Q: What does HSE06 hybrid DFT give for PdNiIn2Bi (space group P3m1)?
A: The density of states within about 0.2 eV of the Fermi energy is 0.372 states/eV per atom.

Task: estimate the r²SCAN+SOC result for S substituting for As (site 2 of 2) in In7As2Sb5 (space group P1) (1 in 4) (remark: doubtful: it includes the strain energy of another functional's geometry).
Answer: substitution energy E_sub -0.04 eV

Task: estimate the DFT (PBEsol) result for a (110) slab of NbPd (space group P4/mmm) (7.9-Å-thick slab).
Answer: E_surf 2.49 J m-2

Q: What does DFT-LDA give for Ti2In2N (space group R-3m)?
A: The density of states within about 0.2 eV of the Fermi energy is 0.577 states/eV per atom.

Q: What does SOGGA11 give for Sr4Cu4ScAl3N4 (space group I4mm)?
A: The density of states within about 0.4 eV of the Fermi energy is 0.276 states/eV per atom.

Task: estimate the rev-vdW-DF2 result for 1T-titanium diselenide (space group P-3m1).
Answer: volume 21.4 A^3/atom
Measurements on it find a volume of 21.60 Å³/atom (diffraction).

Q: What does DFT (PBEsol) give for As incorporated on the N sublattice (next to 3 Ca, 2 Hf and 1 Zr) in Ca3HfZr2N6 (space group C2/m) (1-in-18 replacement)?
A: The substitution energy E_sub is 3.50 eV.

Task: estimate the HSE06 hybrid DFT result for the (100) surface of Sc5SnTe5 (space group C2/m) (6.1 Å film).
Answer: calculated E_gap 0.00 eV

Task: estimate the DFT-LDA result for a neutral C interstitial defect in Sc3ZnO (space group P63/m) (relative to the pure elements, supercell of 30 atoms) (remark: doubtful: it includes the strain energy of another functional's geometry).
Answer: ΔE_f -0.32 eV

Q: What does HSEsol give for a (001) slab of YInGaN3 (space group P21) (10.6-Å-thick slab)?
A: The calculated direct band gap is 2.218 eV.

Task: estimate the PET-OMat-S+D3(BJ) (machine-learned potential) result for Bi2Sb4SeTe8 (space group Cm).
Answer: formation energy per atom -0.17 eV atom⁻¹

Q: What does DFT (PBEsol) give for Lu2V3O8 (space group C2/m)?
A: The volume is 11.4 A^3/atom.

Task: estimate the DFT (PBEsol) result for Bi incorporated on the Pb sublattice (site 1 of 2) in Pb2ZrNbO6 (space group R3m) (1-in-8 replacement) (remark: doubtful: a missing or small moment may come from starting with too little spin, or none).
Answer: substitution energy E_sub 1.09 eV

Task: estimate the HSE06 hybrid DFT result for Cs3KSc4Te8 (space group Imm2).
Answer: calculated E_gap 1.64 eV

Task: estimate the r²SCAN+SOC result for Zr incorporated on the Hf sublattice in Hf2TaNbGe2 (space group Immm) (1-in-10 replacement) (remark: doubtful: it includes the strain energy of another functional's geometry).
Answer: substitution energy E_sub -0.26 eV

Task: estimate the DFT-LDA result for In3Te (space group R-3m).
Answer: density of states within about 0.2 eV of the Fermi energy 0.406 states/eV per atom and Fermi velocity averaged over the Fermi surface 9.569 10⁵ m/s

Task: estimate the HSE12s result for Sc4TiO4Se4 (space group C2/m).
Answer: calculated E_gap 0.70 eV

Q: What does DFT (PBEsol) give for a (100) slab of BaMnRuP2 (space group I-4m2) (5.8-Å-thick slab)?
A: The density of states within about 0.2 eV of the Fermi energy is 0.723 states/eV per atom, the spin polarization near E_F is -42.40 % and the largest atomic spin magnetic moment is 2.720 μ_B.

Q: What does EAM (force field) give for CoNiCu2 (space group C2/m)?
A: The incompressibility is 135 GPa.

Q: What does DFT (PBEsol) give for Ba6PtAs2 (space group C2/m)?
A: The volume is 47.9 A^3/atom.

Q: What does r2SCAN meta-GGA give for Ti incorporated on the Pt sublattice (next to 10 Pt and 2 V) in VPt8 (space group I4/mmm) (1-in-24 replacement) (remark: doubtful: it includes the strain energy of another functional's geometry)?
A: The substitution energy E_sub is -3.16 eV.

Task: estimate the WC result for the (100) surface of Cs2TlVSe4 (space group I-42m) (12.7 Å film).
Answer: conduction band minimum below the vacuum level 3.86 eV

Task: estimate the DFT (PBEsol) result for TaRhP (space group Pnma).
Answer: volume 13.9 A^3/atom

Q: What does r²SCAN+D3(BJ)-ATM give for a neutral Li interstitial defect in sodium hexafluorotitanate (Na2TiF6) (space group P-31m) (periodic cell with 27 atoms)?
A: The total magnetization of the cell is 1 μ_B and the largest atomic spin magnetic moment is 0.269 μ_B.

Q: What does DFT (PBEsol) give for MoIrAl (space group Imma)?
A: The lowest zone-center optical phonon frequency (negative if imaginary) is -58.96 cm⁻¹.

Task: estimate the PET-MAD-S 1.6+D3(BJ) (machine-learned potential) result for In5As2Sb3 (space group Cm).
Answer: incompressibility 49 GPa

Q: What does r2SCAN meta-GGA give for Mg10SeSTe8 (space group C222)?
A: The volume is 31.6 A^3/atom.

Q: What does DFT-LDA give for Ir incorporated on the Co sublattice (site 5 of 7) in Co7Pd4Ni5 (space group Pmm2) (14.3% Ir doping)?
A: The density of states within about 0.4 eV of the Fermi energy is 1.299 states/eV per atom, the spin polarization near E_F is -58.23 %, the total magnetization of the cell is 15.53 μ_B and the largest atomic spin magnetic moment is 1.791 μ_B.

Task: estimate the r2SCAN meta-GGA result for a (100) slab of CaIr2GaSi (space group P4/nmm) (8.2-Å-thick slab).
Answer: electron work function 4.15 eV

Task: estimate the HSE06 hybrid DFT result for the neutral Ta vacancy (site 2 of 3) in Ta3WC3 (space group R3m) (relative to the pure elements, supercell of 28 atoms) (remark: doubtful: it includes the strain energy of another functional's geometry).
Answer: ΔE_f 4.42 eV

Task: estimate the HSE06 hybrid DFT result for dihafnium silicide (Hf2Si) (space group I4/mcm).
Answer: density of states within about 0.4 eV of the Fermi energy 0.299 states/eV per atom

Q: What does DFT (PBEsol) give for cesium tellurate (Cs2TeO4) (space group I4/mmm)?
A: The volume is 18.0 A^3/atom.